Computed values

Q: What does HSE06 hybrid DFT give for Ir₂MoO₆ in #149?
A: The computed Eg (direct) is 1.38 eV.

Q: What does HSE06 hybrid DFT give for Ba₂HfGeO₆ in #225?
A: The computed Eg (direct) is 5.88 eV.

Q: What does HSE06 hybrid DFT give for zirconium(II) bromide in #160?
A: The computed Eg (direct) is 1.91 eV.

Q: What does HSEsol give for KAuS in #63?
A: The computed Eg (direct) is 3.12 eV, the density is 5.47 g cm⁻³ and the energy relative to the most stable decomposition products is 5 meV per atom.

Q: What does HSE06 hybrid DFT give for Ag3PS4 in Pmn21?
A: The computed Eg (direct) is 2.34 eV.
Experiment gives it an optical gap of 2.43 eV (at room temperature, by diffuse reflectance).

Q: What does r2SCANh give for Ga₄AlN₅ in #82?
A: The computed Eg (direct) is 3.45 eV, the density is 5.63 g cm⁻³ and the energy relative to the most stable decomposition products is 11 meV per atom.
Measurements on Al0.2Ga0.8N (alloy, wurtzite, P63mc) find a band gap of 3.88 eV (film, 295 K, optical transmission).

Task: estimate the HSE06 hybrid DFT result for alpha-copper(I) gallium oxide.
Answer: computed Eg (direct) 3.80 eV, density 6.25 g cm⁻³ and energy relative to the most stable decomposition products -20 meV per atom
Experiment gives it a density of 6.034 g/cm³ (X-ray). Experiment gives CuGaO2 (Pna21) a band gap of 1.47 eV (powder, diffuse reflectance absorption edge).

Q: What does HSE06 hybrid DFT give for Ruddlesden-Popper K₃Mn₂F₇?
A: The computed Eg (direct) is 5.00 eV.